Computed values

According to PET-OMat-S+D3(BJ) (machine-learned potential), K5Sr2As3 (I4/mmm) has a lowest optical phonon frequency at Γ (imaginary shown as negative) of 39.31 cm-1.
At the HSE06@PBE level, perovskite CaZrS₃ (#62) shows a calculated band gap of 2.32 eV.
When ZrO2 (P42/nmc) is measured, the volume is 11.13 Å³/atom (diffraction). According to SevenNet-0+D3(BJ) (machine-learned potential), tetragonal ZrO₂ (#137) has an atomic volume of 11.5 Å^3/atom.
At the PBE+rVV10L level, orthorhombic ordered Zr₀.₅Ti₀.₅Si (010) (#31) (20.1 Å film) shows a density of states within about 0.2 eV of the Fermi energy of 0.489 states/eV per atom.
According to DFT (PBE), a neutral vacancy on the Ti sublattice in hexagonal ZrTi₂ (#191) (36-atom cell) has a density of states within about 0.4 eV of the Fermi energy of 1.189 states/eV per atom.
At the DFT (PBE) level, monoclinic ordered Hf₀.₅Zr₀.₅O₂ (#11) shows an atomic volume of 11.4 Å^3/atom.
At the r2SCAN meta-GGA level, cubic CoAl₃ (#221) (remark: doubtful) shows an average v_F of 5.787 10⁵ m/s.
At the WC level, the (001) surface of Co2NiSi6 (Immm) (16.8 Å film) shows a WF of 4.88 eV.
At the r2SCAN meta-GGA level, tetragonal Th₂Al (101) (#140) (13.5 Å film) shows an average nearest-neighbor distance ⟨d_NN⟩ of 3.065 angstrom, a geometric slab thickness excluding atomic radii of 11.96 angstrom and a shortest interatomic distance of 2.810 angstrom.
At the r2SCAN meta-GGA level, tetragonal TiMoN (110) (#109) (4.4 Å film) shows an average nearest-neighbor distance ⟨d_NN⟩ of 1.960 angstrom, a geometric slab thickness excluding atomic radii of 2.973 angstrom and a shortest interatomic distance of 1.878 angstrom.
According to DFT (PBE), rhombohedral ScAlAs₂ (#166) has an atomic volume of 19.7 Å^3/atom.
According to PET-OMat-S+D3(BJ) (machine-learned potential), a neutral P interstitial in trigonal InAl₂P₃ (#156) (24-atom cell, from the pure elements) has a defect formation enthalpy ΔH_f of 2.83 eV.
According to DFT (PBE), Zn2TiSnO6 (R3) (remark: doubtful: it includes the strain energy of another functional's geometry) has an energy relative to the composition-weighted average of ZnTiO₃ and ZnSnO₃ in their R3c forms of 13.61 meV/atom.
According to DFT-LDA, the (100) surface of RhCuAl4 (I422) (5.9 Å film) has a calculated band gap of 0.00 eV.
According to SevenNet-0 (machine-learned potential), trigonal ordered Hg₀.₅Zn₀.₅S (#156) has an atomic volume of 23.5 Å^3/atom.
According to DFT (PBEsol), Be2MnCo (Fm-3m) has an a-axis length of 5.248 angstrom.
According to GFN1-xTB (tight binding), monoclinic Sn₂PbGe₈Si₃ (#8) has a frequency of the highest optical mode at Γ in the computed cell of 419.1 cm-1.
At the DFT (PBEsol) level, Hf2TiSnO8 (Cm) shows a crystallographic density D_x of 6.828 g/cm^3, an average nearest-neighbor distance ⟨d_NN⟩ of 1.997 angstrom, an a-axis length of 11.05 angstrom, a b-axis length of 3.920 angstrom, a c of 7.814 angstrom and a β (conventional cell) of 110.6 deg.
According to DFT-LDA, Ga substituting for Li (next to 4 Li, 1 Na and 3 Sc) in NaLi6Sc (R-3m) (1 in 24) has a substitutional energy of -1.78 eV.
At the DFT (PBE) level, rhombohedral In₂Ga₂SbP₃ (#160) shows a ΔE_f of -0.17 eV/atom.
At the DFT (PBEsol) level, hexagonal CoCu (#187) shows an elastic modulus C11 of 327.5 GPa, an elastic modulus C12 of 178.8 GPa, an elastic modulus C13 of 104.3 GPa, an elastic modulus C33 of 335.0 GPa and an elastic modulus C44 of 53.79 GPa.
At the DFT (PBE) level, an As atom occupying a N lattice site (site 2 of 7) in monoclinic In₅GaAlN₇ (#8) (1 in 21) shows an a-axis length of 6.037 angstrom, a b-axis length of 3.485 angstrom, a c of 20.23 angstrom, an average distance from the dopant site to its 4 nearest neighbors of 2.502 angstrom and a relative change in volume per atom of 3.179 %.
At the DFT-LDA level, monoclinic NiRhAs₂Se₆ (#5) (remark: doubtful: the cell and its end members may not have kept one structure) shows an energy relative to the composition-weighted average of NiAsSe₃ and RhAsSe₃ in their C2/m forms of 15.51 meV/atom.
In the lab, Mg (P63/mmc) shows a work function of 3.66 eV. At the DFT (PBEsol) level, hcp Mg (101̄0) (#194) (5.5 Å film) shows a WF of 3.77 eV.